elpasolite Cs2KCrF6: calculated and measured properties

Volume
- lab: 18.25 Å³/atom (diffraction)
- calculated, r²SCAN+U: 18.19 Å³/atom
- calculated, r²SCAN+U+rVV10: 17.73 Å³/atom
- calculated, HSE06: 18.66 Å³/atom
- calculated, MS-B86bl: 19.94 Å³/atom
- calculated, PBEsol: 17.87 Å³/atom
- calculated, PBE+U: 19.34 Å³/atom
- calculated, LDA+U: 16.74 Å³/atom
- calculated, r²SCAN+rVV10: 17.73 Å³/atom
- calculated, r2SCAN: 18.16 Å³/atom
- calculated, HSEsol: 17.72 Å³/atom
- calculated, PBE: 19.17 Å³/atom
- calculated, MACE-MPA-0 (machine-learned potential): 19.89 Å³/atom
- calculated, PBEsol+U: 18.02 Å³/atom

Lattice constant a
- lab: 9.004 Å (diffraction)
- calculated, HSE06: 9.071 Å
- calculated, r2SCAN: 8.989 Å
- calculated, PBE+U: 9.179 Å
- calculated, PBEsol: 8.942 Å